Simulation summary

Crystal  Space group  Theory  Cell volume per atom [Å³/atom]  experimental value
MnPbF6  Fm-3m  r²SCAN  18.9  -
VNiO3  P-1  r²SCAN+U  9.8  -
LiH3F4  Cmc21  r²SCAN  14.4  -
CuMgLiSi  F-43m  PBE  14.4  -
Al8Ag9U2  R-3m  PBE  18.5  -
TcCrI6  P4_2/m  r²SCAN+rVV10  36.0  -
CaAg3Ge2  Imma  r²SCAN  20.4  -
SbSI  P2_12_12_1  r²SCAN  38.1  SbSI (Pnma): volume = 29.49 Å³/atom (diffraction)
BaLi2Te2  I4/mmm  HSEsol  27.5  -
Mn2LiAsO6  R3  r²SCAN+U  9.4  -
Os2ScSb  Fm-3m  r²SCAN+rVV10  16.1  -
Ti2LiSi2  P4/mbm  r²SCAN  15.0  -